[RPBE] BaPd2Au3(0001) slab in P6/mmm, No. 191: *OH adsorption energy ΔE from RPBE = -0.32 eV
[the study of doping limits (r2SCAN, against HSE06's band edges)] BaAl4Se7 in Pmn21, No. 31: n-type doping limit below the conduction band minimum = 1.04 eV, p-type doping limit above the VBM = 0.05 eV, larger of the n-type and p-type doping limits = 1.04 eV
[r2SCAN+rVV10] CuGaSnSe4 in I-4, No. 82: average volume per atom = 24.6 Å^3/atom
[derived from HSE06, and from the study of self-trapping (r2SCAN, with the carrier's self-interaction removed), with any spin-orbit correction] Zn2TeO5 in C2/c, No. 15: calculated band gap (including any spin-orbit correction) minus the self-trapped hole level depth = 1.66 eV
[r2SCAN+rVV10] Ta6S in P-1: formation energy per atom = -0.33 eV/atom
[r2SCAN] Rh5Ge3 in Pbam, (121) surface: surface energy = 1.69 J/m²
[r2SCAN] Ag16Hg8Ge7TcO32 in P2: average volume per atom = 15.2 Å^3/atom
[r2SCAN] Zr15WO32 in P1, No. 1: formation energy per atom = -3.62 eV/atom
[r2SCAN+rVV10] Bi8Te3 in R-3m: density = 8.81 g/cm3, signed distance to the hull of all other phases (positive above) = 6 meV atom⁻¹, E_coh = 2.63 eV/atom, density of states at the Fermi level = 0.06 per eV per atom
[r2SCAN] MgTi2N3 in Pnma: bulk modulus = 238 GPa
[r2SCAN] Ba7Bi3O2 in I4/mmm, No. 139: density = 6.30 g/cm3, signed distance to the hull of all other phases (positive above) = 28 meV atom⁻¹, E_coh = 3.93 eV/atom, density of states at the Fermi level = 0.38 per eV per atom
[r2SCAN] Rb3ScV2O8(0001) slab in P-3m1, No. 164: E_vac − E_VBM = 5.80 eV
[r2SCAN] Hg(02-21) slab in R-3m, No. 166: work function φ = 4.32 eV; vs expt.: Hg (solid, R-3m): work function = 4.49 eV
[r2SCAN] M-NdNbO4: density = 6.22 g/cm3, signed distance to the hull of all other phases (positive above) = -95 meV atom⁻¹
[r2SCAN] tetragonal Heusler Rh2FeSn: formation energy per atom = -0.38 eV/atom
[r2SCAN] Sc4SeS4 in C2/m, No. 12: density = 3.52 g/cm3, signed distance to the hull of all other phases (positive above) = 43 meV atom⁻¹, E_coh = 5.51 eV/atom, density of states at the Fermi level = 0.44 per eV per atom
[PBEsol] Ti3O4 in I4/mmm, No. 139: average volume per atom = 9.7 Å^3/atom
[r2SCAN+rVV10] Sc5Ge3(11-22) slab in P63/mcm, No. 193: surface energy = 1.63 J/m²
[PBEsol] Cu4Si in I4/m, No. 87: magnetic moment = 0.00 μB/atom
[r2SCAN+rVV10] zinc-blende CdSe in F-43m, No. 216, Va_Se^{0} center: total magnetic moment change ΔM upon vacancy formation = 0.00 μ_B
[r2SCAN] KVN2 in Pbca: formation energy per atom = -0.95 eV/atom
[r2SCAN] LaGaSe2 in Cmcm, No. 63: magnetic moment = 0.00 μB/atom
[r2SCAN] CsBF4 in Pnma: formation energy per atom = -3.26 eV/atom; vs expt.: formation enthalpy = -1888 kJ/mol (298.15 K, National Bureau of Standards critical evaluation of thermochemical measurements)
[r2SCAN] Ho6CoSb2 in P-62m, interstitial H (remark: in a cell of 18 atoms): volume change on inserting one H atom = 1.6 Å³
[r2SCAN] Ni4Pb3Sn in Pmmn, No. 59: G = 45 GPa, Young's modulus (Y) = 118 GPa
[r2SCAN, against HSE06's band edges] LiNbO3-type ZnSnO3 in R3c, No. 161, Mn_Zn center: defect donor level below the conduction band edge = 0.46 eV, ionisation energy of the defect's deepest level with respect to the closer band edge = 0.89 eV
[r2SCAN] alpha-WB in I41/amd, No. 141: G = 221 GPa, Young's modulus (Y) = 550 GPa; vs expt.: WB (β, orthorhombic Bf CrB-type, Cmcm): Young's modulus = 608 GPa
[HSE06, on the structure from r2SCAN+U, of the electrons alone, at long wavelengths] MnWO4 in P2/c, No. 13: index of refraction = 2.171, optical birefringence = 0.144; vs expt.: refractive index = 2.22 (huebnerite, at 589 nm), size of the birefringence = 0.13 (hübnerite, single crystal, at 589 nm)
[r2SCAN] Hf3Sn2 in P4/mbm, (211) surface: work function φ = 4.13 eV
[r2SCAN+rVV10] ScTiGe4 in Amm2, No. 38: calculated band gap E_g = 0.00 eV
[r2SCAN+U] Mn2Sn3O8 in C2/m, No. 12, element: O, face: (0 0 1): O vacancy formation energy E_vac at the surface = 1.30 eV
[r2SCAN] Y4HgS2 in Cmcm, No. 63: G = 38 GPa, Young's modulus (Y) = 97 GPa